ordered Hf₀.₇₅Zr₀.₂₅H₂ [I4/mmm] / DFT-r2SCAN / formation energy: -0.57 eV per atom
Ta₂NbCN₂ [Ama2] / r2SCAN+rVV10 / formation energy: -1.07 eV per atom
Li₂MgZnN₂ [R3m] / rMS-RPBEl / electron effective mass: 0.17 electron masses
Ni2In-type Mg2Sn [P63/mmc] / DFT (LDA) / volume: 23.2 Å³ per atom; vs lab value: Mg2Sn (Fm-3m): volume 25.73 Å³/atom (diffraction)
LaInF4 [C2/c] / DFT-HSE06 / formation energy: -3.37 eV per atom
Sn3Ge4 [R-3m] / DFT-r2SCAN / volume: 28.0 Å³ per atom
La₂Sn₃SiSb₂ [Fmmm] / DFT-PBEsol / volume: 25.5 Å³ per atom
MgCd₃STe₃ [R3m] / DFT-r2SCAN / lowest optical phonon at the zone centre (negative if imaginary): 23.71 cm⁻¹
Sr5CaMg2Ag4 [I4/mmm] / DFT-HSE06 / density of states within about 0.4 eV of the Fermi level: 0.689 states/eV per atom
Mg2STe [Pmn21], at 1.5 GPa / DFT-PBEsol (remark: without LO-TO splitting) / highest zone-center phonon: 349 cm⁻¹
B₄N₃As [P3m1], biaxial ε_∥ = -1.2%, (0001) plane / DFT-HSE06 / calculated band gap: 0.00 eV
Cd₂HfZn₃ [P4/mmm] / PET-OMAD-S (machine-learned potential) (remark: without LO-TO splitting) / highest zone-center phonon: 169 cm⁻¹
LuAu₂GaS₄ [I-4] / DFT-PBEsol (remark: doubtful) / mean electronic relative permittivity: 8.883 / long-wavelength refractive index (mean over directions): 2.981
ordered Sn₀.₂₅Ge₀.₇₅Te₂ [P-4] / PET-MAD-S 1.6 (machine-learned potential) (remark: doubtful: it relaxed to a cell whose proportions differ from the given one's by over 8%; without LO-TO splitting) / highest zone-center phonon: 251 cm⁻¹
Pb₂CuS₃ [Immm] / DFT-r2SCAN / volume: 23.1 Å³ per atom
KNa₂TlBrCl₃ [Pm] / DFT-r2SCAN / formation energy: -1.84 eV per atom